DFT results

Calculations on HfPd8 in I4/mmm, No. 139 with r2SCAN meta-GGA yield a bulk modulus of 186 GPa.

Calculations on Sb4Te3Se3(20-1) in Cm, No. 8 with r2SCAN+rVV10 yield a surface energy of 0.35 J/m2.

Calculations on Ba24W7TeO48 in Fm-3m with HSE06 hybrid DFT yield a formation energy of -2.58 eV/atom.

Calculations on the (131) surface of TaFeB3 in Cmcm with RPBE yield an adsorption energy of H by RPBE of -0.33 eV, an adsorption energy of OH by RPBE of -0.50 eV and an adsorption energy of H less that of OH by RPBE of 0.17 eV.

With r2SCAN meta-GGA, we obtain for Ba4TiNb9O18 in P4/mmm, No. 123 an elongation of the equilibrium shape of 1, a flatness of the equilibrium shape of 1.27, a mean surface energy of the equilibrium shape of 1.24 J/m² and a formation energy of a 5 nm particle of -2.706 eV per atom.

With r2SCAN meta-GGA, we obtain for Ho4Ga3Ge in Pmm2, No. 25 (remark: 4f moments left out; the magnetic order is undecided) a largest atomic moment of 0.09 μB, a magnetisation of 0.07 T, a size of the spin polarisation at Fermi level of 6 % and a lead of parallel spins over the best other order of 6 meV per magnetic atom.

With r2SCAN meta-GGA, we obtain for TaRh5Ga4 in P4/mmm, No. 123 a shear modulus of 95 GPa and a Young's modulus of 249 GPa.

Calculations on CrB-type ScGa with PBEsol, at 300 K with vibrations yield a volume at 300 K with vibrations by PBEsol of 19.60 Å³ per atom. In experiments on it, the volume is 19.98 Å³/atom (diffraction).